Computed values

Formula	Symmetry	System	Method	Result	observed
orthorhombic FeCo<sub>2</sub>Pt<sub>3</sub>	Cmmm, #65	-	DFT (r2SCAN)	density 15.45 g/cm³; energy above competing phases 12 meV/atom; cohesive energy 5.42 eV/atom; states at Fermi level 0.65 per eV per atom	-
orthorhombic Cu<sub>2</sub>RuS<sub>3</sub>	Pmmn, #59	-	r2SCAN+rVV10	volume 17.6 Å³/atom	-
hexagonal Sr<sub>3</sub>YFeN<sub>4</sub>	P-6c2, #188	-	DFT (r2SCAN)	largest atomic moment 1.49 μB; magnetisation 0.17 T; size of the spin polarisation at Fermi level 50 %; lead of parallel spins over the best other order 8 meV per magnetic atom	-
monoclinic RbTlI<sub>2</sub>Br<sub>2</sub>	C2/c, #15	-	hybrid DFT (HSE06)	calculated least direct gap 2.32 eV; density 4.16 g/cm³; energy above competing phases 14 meV/atom	-
(107)-oriented tetragonal Y<sub>7</sub>Mg<sub>2</sub>H<sub>10</sub> surface	I4/mmm, #139	-	DFT (r2SCAN)	surface energy 1.01 J/m2	-
epsilon-ZrH2	I4/mmm	-	DFT (r2SCAN)	net magnetic moment 0.00 μB/atom	-
triclinic ScTaO<sub>3</sub>S	P-1, #2	-	r2SCAN+rVV10	net magnetic moment 0.00 μB/atom	-
NiO	P63/mmc	-	DFT (r2SCAN)	formation energy -1.10 eV/atom	NiO (Fm-3m): formation enthalpy = -244 kJ/mol (298 K)
orthorhombic Au<sub>7</sub>As<sub>3</sub>	Cmc2<sub>1</sub>, #36	nonmagnetic calculation	r2SCAN+rVV10	density 13.76 g/cm³; cohesive energy 3.44 eV/atom; states at Fermi level 0.377 per eV per atom	-
tetragonal CuCo<sub>2</sub>O<sub>4</sub>	I4<sub>1</sub>/amd, #141	-	r2SCANh	band gap by r2SCANh 1.84 eV	CuCo2O4 (spinel, Fd-3m): optical gap = 1.38 eV (powder, direct transition, 32 nm crystallites, diffuse reflectance)
Y2AgV9S18	C2/m	-	DFT (r2SCAN)	volume 19.6 Å³/atom	-
LiNbO3-type ZnSnO<sub>3</sub>	R3c, #161	-	hybrid DFT (HSE06)	calculated least direct gap 3.15 eV	band gap = 3.4 eV
NaScTe2	P-3m1	-	r2SCAN+rVV10	calculated band gap 0.95 eV	NaScTe2 (R-3m): band gap = 1.2 eV (powder, optical absorption)
cubic ScCoPdIn	F-43m, #216	double counting: fixed, bands: r2scan, kelvin: 600	r2SCAN+DMFT at 600 K with a fixed double counting, paramagnetic	paramagnet's gap by DMFT 0.0 eV; paramagnet's largest lasting local moment along one axis by DMFT 0.80 μB; largest instantaneous local moment along one axis by DMFT 1.54 μB	-
Sr2AlSbO5	P21	-	DFT (r2SCAN)	formation energy -2.71 eV/atom	-
trigonal ErY<sub>3</sub>Cu<sub>4</sub>Ge<sub>4</sub>	P3m1, #156	nonmagnetic calculation	r2SCAN+rVV10	formation energy -0.78 eV/atom	-